Calculated properties

DFT-r2SCAN run on ZrSn3O8 (space group Immm), neutral O vacancy (site 3 of 3), 24-atom cell finished: mean outward relaxation of the nearest neighbours around the defect = -0.039 Å, max. displacement of host atoms = 0.339 Å
DFT-r2SCAN run on hafnium titanate (HfTiO4) (space group No. 11), N substitutional on O (next to 1 Ti), substitution level 1/32 (remark: doubtful) finished: calculated widest DOS gap near the Fermi level E_F = 1.431 eV; vs experimental value: HfTiO4 (orthorhombic, Pbcn): optical gap = 3.42 eV (film, annealed, indirect allowed transition, XPS Hf:Ti 0.38:0.62, optical absorption)
GLLB-SC run on MoTe4W (space group No. 59), 2D sheet, thickness 1 layer finished: calculated band gap E_g = 1.53 eV
DFT-PBEsol run on AsCrLaS (space group No. 129), neutral As-on-Cr antisite, supercell of 32 atoms finished: mean outward relaxation of the nearest neighbours around the defect = 0.281 Å, max. displacement of host atoms = 0.697 Å
SCAN run on dilithium cuprate (Li2CuO2) (space group No. 71) finished: density of states within about 0.2 eV of the Fermi energy = 0.606 states/eV per atom
DFT-PBE run on m-lanthanum orthoniobate (remark: doubtful: it includes the strain energy of another functional's geometry) finished: ΔE_f = -3.19 eV atom⁻¹
DFT-PBEsol run on rock-salt YN (space group Fm-3m), (001) surface, 7.3 Å film finished: surface energy = 1.15 J m⁻²
DFT-r2SCAN run on chalcopyrite AgAlS2 (space group I-42d) finished: calculated band gap E_g = 2.46 eV; vs experimental value: band gap = 3.13 eV (single crystal, room-temperature gap)
DFT-r2SCAN run on AuCuSn2 (space group No. 156), In substitutional on Sn (site 1 of 6), 5.56% In substitution finished: density of states within about 0.4 eV of the Fermi energy = 0.307 states/eV per atom
MACE-MPA-0 (machine-learned potential) run on germanium (Ge) (space group No. 141) finished: average volume per atom = 23.4 Å^3/atom; vs experimental value: Ge (Fd-3m): volume = 22.63 Å³/atom (diffraction)
DFT-PBE run on Ti2CoNiSi2 (space group Pmn21), (100) surface, 7.3 Å film finished: surface energy = 2.55 J m⁻²
DFT-PBE run on Li2TaNbO6 (space group R3), Hf substituting for Nb, 1 in 4 finished: largest on-site spin moment = 0.097 μ_B